First-principles data

We ran PET-OMat-S (machine-learned potential) on Mn3Co3AsP2 (No. 189) and found that its Hill shear modulus is 76.36 GPa, its aggregate Young's modulus Y (VRH) is 199.0 GPa, its elastic constant C11 is 267.3 GPa, its elastic constant C12 is 105.0 GPa, its elastic constant C13 is 127.1 GPa and its elastic constant C33 is 263.6 GPa. When BiRuO3 (R3c) (at 5 GPa) is calculated with DFT-PBEsol, the B0 is 218 GPa. When CdP2SnS6 (No. 148) (R-3 order with 0% unlike pairs) is calculated with DFT (LDA) (remark: doubtful: it includes the strain energy of another functional's geometry), the total energy with respect to the R3-ordered phase is 8.061 meV atom⁻¹. We ran vdW-DF2 on Zr2Nb3C2N3 (No. 160) (at 3 GPa) and found that its density of states N(E) averaged over approximately EF ± 0.2 eV is 0.375 states/eV per atom. We ran HSE06+D3(BJ) on magnesium metastannate (No. 155) and found that its calculated bandgap is 4.00 eV. Experiment gives MgSnO3 (phase not stated) an optical gap of 3.38 eV (film, direct allowed, spray-deposited from 1:1 Mg:Sn solution, annealed at 500 C, Tauc plot). We ran DFT-PBE on ordered Ga0.5Al0.5Sb (No. 160) and found that its Debye temperature ΘD from the average sound velocity is 263.0 K. When bcc metallic lead is calculated with DFT-r2SCAN, the density of states N(E) averaged over approximately EF ± 0.2 eV is 0.564 states/eV per atom, the mean Fermi speed is 13.82 10⁵ m/s, the ħω_p (directional average) is 9.782 eV and the ρ × λ (directional average) is 7.539 10⁻¹⁶ Ω m². Measurements on Pb (Fm-3m) find a plasma energy of 7.36 eV (from a Drude fit to permittivity). When In2AlP2As (No. 156) is calculated with PET-OMAD-S (machine-learned potential), the Hill shear modulus is 30.56 GPa, the aggregate Young's modulus Y (VRH) is 79.32 GPa, the elastic constant C11 is 111.9 GPa, the elastic constant C12 is 44.79 GPa, the elastic constant C13 is 37.25 GPa and the elastic constant C33 is 126.0 GPa. We ran DFT-PBE on Ti2PtCu (P4/mmm) and found that its crystal density is 9.625 g cm⁻³, its mean NN distance is 2.700 angstrom, its length of lattice vector a is 3.212 angstrom, its cell length c is 5.924 angstrom and its average nearest-neighbor distance at the 14-coordinate Ti site is 2.891 angstrom. We ran DFT-PBEsol on HfTi2SiO8 (P2/m) and found that its length of lattice vector a is 4.517 angstrom, its unit-cell edge length b is 2.962 angstrom, its cell length c is 9.154 angstrom, its crystal density is 5.834 g cm⁻³, its mean NN distance is 1.893 angstrom and its ∠(a, c) of the conventional cell is 90.75 °. When NiFe (No. 221) is calculated with PW91, the net magnetization is 1.76 Bohr magnetons per atom. As measured, Fe0.5Ni0.5 (alloy, Fm-3m) has a saturation moment per atom of 1.56 μB (single crystal, 300 K, disordered, volume magnetization). When titania-II is calculated with DFT-r2SCAN, the lowest optical phonon frequency at Γ (imaginary shown as negative) is 154.7 cm⁻¹. When FePtNi3 (I4mm) (-2% biaxial strain in the (001) plane) is calculated with DFT-PBE, the length of lattice vector a is 2.567 angstrom, the cell length c is 18.19 angstrom, the crystal density is 11.83 g cm⁻³, the mean NN distance is 2.521 angstrom, the shortest Fe–neighbor distance in the first coordination shell is 2.511 angstrom and the maximum first-shell Fe–neighbour separation r_max is 2.567 angstrom. We ran DFT-PBE on SnSiGe2 (P-4m2) (+3.6% uniaxial strain along [001], other dimensions held) and found that its lowest optical phonon frequency at Γ (imaginary shown as negative) is 51.19 cm⁻¹. When 10H-ZnS (P63mc) (-2.4% uniaxial strain along [0001]) is calculated with Stillinger-Weber (force field), the elastic strain energy is 2.489 meV atom⁻¹ and the uniaxial stress (tension positive) is -1.878 GPa. When Ag2AuAl (P3m1) (at 2.5 GPa) is calculated with EAM (force field) (remark: doubtful: it relaxed to a cell whose proportions differ from the given one's by over 8%), the atomic volume is 16.7 Å3/atom.